Computed values

crystal  space group  system  theory  atomic volume [Å^3/atom]  experiment
CsRbTlInTe2  Pm  -  DFT-LDA  40  -
Ti2VMoN2  Imm2  -  HISS  12  -
LuAgSSe  R-3m  -1.5% biaxial strain in the (11-20) plane  r2SCAN meta-GGA  22  -
ZrRb₂ClI₃Br₂  Cm  -  DFT (PBEsol)  37  -
ZrKF₅  Immm  under biaxial strain of -1.5% in the (001) plane  r2SCAN+SOC  20  unstrained ZrKF5 (P-1): volume = 13.64 Å³/atom (293 K, diffraction)
ZnRbP  P6₃/mmc  -  SCAN  26  -
K2PdO2  Immm  -  DFT (PBEsol)  16  -
Cd₄SSeTe₂  P3m1  -  DFT (PBEsol)  30  -